Task: estimate the rev-vdW-DF2 result for In1 P2 Se6 Tl1 (P1̄).
Answer: enthalpy of formation -0.26 eV per atom

Task: estimate the revPBE+D3 result for cubic BaF₂.
Answer: enthalpy of formation -3.90 eV per atom
Experiment gives it a formation enthalpy of -286.9 kcal/mol (single crystal, 298 K).

Q: What does r2SCAN meta-GGA give for Ga1 Sb1?
A: The enthalpy of formation is -0.23 eV per atom.
In the lab, it shows a formation enthalpy of -41.9 kJ/mol.

Q: What does rVV10 give for rock-salt RbF (Fm-3m)?
A: The enthalpy of formation is -2.82 eV per atom.
Experiment gives it a formation enthalpy of -557.7 kJ/mol, or -2.89 eV/atom (B1, 298.15 K).

Q: What does r2SCAN+rVV10 give for sulvanite Cu₃VS₄ (P4̄3m)?
A: The enthalpy of formation is -0.70 eV per atom.

Task: estimate the vdW-DF3-opt2 result for σ-Ta₂Al.
Answer: enthalpy of formation -0.24 eV per atom
In the lab, it shows a formation enthalpy of -34.2 kJ/mol (298 K, Knudsen effusion mass spectrometry).

Task: estimate the vdW-DF-cx result for FeB-type YPt.
Answer: enthalpy of formation -1.27 eV per atom
Experimentally, it has a formation enthalpy of -208 kJ/mol (powder, direct synthesis calorimetry at 1473 K).

Q: What does BLYP give for Cr3Ir (Pm-3n)?
A: The enthalpy of formation is -0.10 eV per atom.

Task: estimate the DFT (PBEsol) result for α-MnAs (P63/mmc).
Answer: enthalpy of formation -0.19 eV per atom
When it is measured, the formation enthalpy is -59 kJ/mol (single crystal, 298.15 K).

Task: estimate the r2SCAN+D3 result for NaCl-type InTe.
Answer: enthalpy of formation -0.39 eV per atom
As measured, InTe (I4/mcm) has a formation enthalpy of -71.2 kJ/mol (298.15 K, direct synthesis in a calorimetric bomb).

Q: What does r2SCAN meta-GGA give for Cu2NiSn (Fm-3m)?
A: The enthalpy of formation is 0.08 eV per atom.
In experiments on Cu2NiSn (alloy, Fm-3m), the formation enthalpy is -56.39 kJ/mol (298 K, tin solution drop calorimetry).

Q: What does BEEF-vdW give for Cs1 S2 Sb1 (P2₁/c)?
A: The enthalpy of formation is -0.80 eV per atom.

Q: What does r2SCAN+D3 give for Be1 I2 (I4₁/acd)?
A: The enthalpy of formation is -0.64 eV per atom.
Experimentally, Be1 I2 (phase not stated) has a formation enthalpy of -0.665 eV/atom (298.15 K).

Task: estimate the revTPSS result for Cr1 P4 (C2/c).
Answer: enthalpy of formation -0.29 eV per atom

Q: What does DFT-LDA give for In2 Na2 S6 Si1 (Cc)?
A: The enthalpy of formation is -0.86 eV per atom.

Task: estimate the r2SCAN+rVV10 result for olivine LiMgPO₄.
Answer: enthalpy of formation -2.81 eV per atom